Simulation summary

GGA-PBE run on TaScO4 [P-4m2, #115] finished: calculated smallest valence-to-conduction band gap at the same k-point = 2.954 eV
GGA-PBE run on TaPb2YO6 [Pmm2, #25] finished: lowest zone-center optical phonon frequency (negative if imaginary) = -89.13 cm⁻¹
LDA run on NiTaSi [F-43m, #216] finished: DOS near EF (about ±0.2 eV) = 0.714 states/eV per atom, average Fermi velocity = 3.894 10⁵ m/s
GGA-PBEsol run on GaAlP2 [R3m] finished: Hill shear modulus = 49.14 GPa, Hill-averaged Young's modulus = 123.8 GPa, second-order elastic constant C11 = 160.5 GPa, second-order elastic constant C12 = 53.26 GPa, second-order elastic constant C13 = 43.61 GPa
PET-OMAD-S (machine-learned potential) run on Au2BaSe2 [I4/mmm, #139] finished: lowest zone-center optical phonon frequency (negative if imaginary) = -50.82 cm⁻¹
GGA-PBEsol run on ideal beta-cristobalite SiO2, -0.5% biaxial strain in the (111) plane finished: atomic volume = 17.0 Å3/atom; vs experiment: unstrained SiO2 (Fd-3m): volume = 15.04 Å³/atom (diffraction)
LDA run on SiBr3 [C2/m] finished: lowest zone-center optical phonon frequency (negative if imaginary) = 23.19 cm⁻¹
CHGNet 0.3.0 (machine-learned potential) run on wolframite WNiO4, -2.4% uniaxial strain along [100] finished: atomic volume = 11.1 Å3/atom; vs experiment: unstrained WNiO4 (P2/c): volume = 10.65 Å³/atom (diffraction)
MACE-MPA-0 (machine-learned potential) run on NiCo4Fe5 [R-3m, #166] (remark: without LO-TO splitting) finished: highest Γ-point phonon frequency = 239 cm⁻¹
vdW-DF run on O'3-NiNaO2 [C2/m, #12] (remark: not the ground state) finished: magnetization M = 0.00 μ_B/atom
EAM (force field) run on WTa [Cmme, #67], +1% biaxial strain in the (100) plane, other dimensions held finished: strain energy Es = 5.704 meV/atom, ⟨σ∥⟩ (tension positive) = 5.312 GPa
GGA-PBE run on CoCuInSb [Pmn21] finished: unit cell dimension a = 3.988 angstrom, lattice constant b = 5.101 angstrom, cell length c = 7.126 angstrom, density = 8.225 g/cm^3, average nearest-neighbour interatomic distance = 2.550 angstrom, shortest bond length from Sb to its first coordination sphere = 2.574 angstrom
r²SCAN run on Sn2SrCaO6 [P4/mmm, #123] finished: enthalpy of formation = -2.39 eV/atom
GGA-PBE run on GeBiSbSe4 [I-4m2] finished: enthalpy of formation = -0.20 eV/atom
r²SCAN run on Ti3C2Ge [P63/mmc] finished: DOS near EF (about ±0.4 eV) = 0.305 states/eV per atom
SCAN run on trigonal Se finished: lowest zone-center optical phonon frequency (negative if imaginary) = 98.68 cm⁻¹
LDA (VWN) run on Ni2Pd3Co [C2/m, #12] finished: DOS near EF (about ±0.2 eV) = 1.290 states/eV per atom, near-EF spin polarization = -72.10 %, max. atomic spin moment ms = 1.929 Bohr magnetons
GGA-PBEsol run on GeSi2N4 [Pm, #6], +1% biaxial strain in the (100) plane finished: atomic volume = 11.3 Å3/atom
GGA-PBE run on Pt2PdTe3 [Cmc21, #36], +2% biaxial strain in the (001) plane finished: DOS near EF (about ±0.4 eV) = 0.585 states/eV per atom, ⟨σ∥⟩ (tension positive) = 3.323 GPa
SCAN run on Ga2NP [P3m1], +1% biaxial strain in the (0001) plane finished: DOS near EF (about ±0.2 eV) = 0.067 states/eV per atom
GGA-PBE run on Z phase (CrNbN), -1.2% biaxial strain in the (001) plane finished: DOS near EF (about ±0.2 eV) = 0.356 states/eV per atom, strain energy Es = 7.495 meV/atom, ⟨σ∥⟩ (tension positive) = -8.932 GPa
GGA-PBE run on HfTaTi2Si4 [Pmmm, #47], +2% biaxial strain in the (001) plane, other dimensions held finished: calculated electronic band gap = 0.00 eV
GGA-PBEsol run on Zr2HfO6 [P-3m1, #164], at 4 GPa finished: electron band mass = 0.80 m_0
GGA-PBEsol run on SnZrSr2O6 [Fm-3m, #225] finished: lowest zone-center optical phonon frequency (negative if imaginary) = -166.4 cm⁻¹